Compound, Symmetry, Case, Method, Remark, Result, measured
PbCdTe2, P3m1, -, DFT (PBE), -, volume 42.2 Å³ per atom, -
ordered Mg0.125Zn0.875S, No. 156, +3% biaxial strain in the (0001) plane, DFT (PBE), -, "hole mass (harmonic mean over directions) 0.407 m_e; energy relative to the unstrained cell 14.20 meV/atom; mean in-plane stress, positive in tension 3.661 GPa", -
SrAl2HfO6, No. 44, +1.6% biaxial strain in the (001) plane, PBE0@PBE, -, theoretical smallest direct gap 6.686 eV, -
MgCdGa, No. 119, on the lattice of MgCdSi, DFT (PBEsol), -, density of states within about 0.2 eV of the Fermi level 0.416 states/eV per atom; mean Fermi velocity 11.33 10⁵ m/s, -
ordered RuSn0.75Si0.25, No. 146, -, DFT (PBE), -, lowest optical phonon at the zone centre (negative if imaginary) 97.03 cm⁻¹, -
Ti3VSi8, No. 21, +2% biaxial strain in the (001) plane, DFT (PBEsol), -, lattice constant a 8.273 Å; lattice constant b 8.615 Å; lattice constant c 4.679 Å; density 4.176 g/cm³; mean distance to the nearest neighbour 2.527 Å; shortest distance from Ti to its first shell of neighbours 2.549 Å, -
rock-salt ScN, Fm-3m, -, DFT (PBE), without LO-TO splitting, top optical phonon 283 cm⁻¹, "ScN (Fm-3m): highest zone-centre phonon 340.7 cm⁻¹ (film, spectroscopic ellipsometry)"
A15 Cr3Si, -, -, DFT (PBEsol), -, density of states within about 0.2 eV of the Fermi level 0.655 states/eV per atom, -